Task: estimate the WC result for KO3Br (R3m) (+3.6% biaxial strain in the (0001) plane).
Answer: calculated band gap 3.8 eV

Task: estimate the PBE result for α-Hf (shear strain of +4.5% between the [0001] and [11-20] directions).
Answer: lowest optical phonon at the zone centre (negative if imaginary) 74.89 cm⁻¹

In experiments on unstrained Sn (I41/amd), the volume is 27.05 Å³/atom (diffraction).
Task: estimate the PBE+D3(BJ) result for β-Sn (I41/amd) (+2% biaxial strain in the (001) plane).
Answer: volume 28 Å³/atom

When unstrained TiN (Fm-3m) is measured, the plasma energy is 7 eV.
Task: estimate the r2SCAN result for osbornite (TiN) ([111] axis strained uniaxially by +0.8%).
Answer: density of states within about 0.2 eV of the Fermi level 0.409 states/eV per atom, mean Fermi velocity 7.261 10⁵ m/s, Drude plasma energy (mean over directions) 7.827 eV, Drude plasma energy (in the basal plane) 7.866 eV, Drude plasma energy (along c) 7.747 eV and resistivity times mean free path, ρλ (mean over directions) 6.015 10⁻¹⁶ Ω m²

Task: estimate the GFN1-xTB (tight binding) result for GeSi3 (P3m1) (+0.8% biaxial strain in the (0001) plane).
Answer: hole mass (harmonic mean over directions) 0.315 m_e, energy relative to the unstrained cell 1.530 meV/atom and mean in-plane stress, positive in tension 1.355 GPa

Task: estimate the SevenNet-0 (machine-learned potential) result for HfNbN2 (No. 187).
Answer: volume 11 Å³/atom

Task: estimate the revPBE result for hexagonal close-packed Mg.
Answer: density of states within about 0.2 eV of the Fermi level 0.436 states/eV per atom

Q: What does PET-OMAD-S (machine-learned potential) give for Ti3Al (P63/mmc) (at 3 GPa) (remark: without LO-TO splitting)?
A: The highest zone-center phonon is 333 cm-1.

Task: estimate the r2SCAN result for TaGa3 (No. 139).
Answer: elastic constant C33 269.4 GPa, elastic constant C44 80.09 GPa, Drude plasma energy (in the basal plane) 2.448 eV, resistivity times mean free path, ρλ (mean over directions) 43.84 10⁻¹⁶ Ω m², resistivity times mean free path, ρλ (in the basal plane) 47.41 10⁻¹⁶ Ω m² and Poisson's ratio (Hill average) 0.237

Task: estimate the PBEsol result for SrMg2Sb2 (No. 164) (biaxial ε∥ = +2%, (0001) plane).
Answer: strain normal to the (0001) plane -1.332 %

Q: What does PBEsol give for CaGaSiH (P3m1) (+3% biaxial strain in the (0001) plane)?
A: The elastic constant C44 is 37.48 GPa, the energy relative to the unstrained cell is 15.78 meV/atom, the Poisson's ratio (Hill average) is 0.173, the longitudinal speed of sound in a polycrystal is 5.445 km/s, the transverse speed of sound in a polycrystal is 3.422 km/s and the elastic Debye temperature is 435.6 K.

Task: estimate the GW (G0W0@PBE) result for K3BrO (Pm-3m).
Answer: calculated smallest direct gap 2.054 eV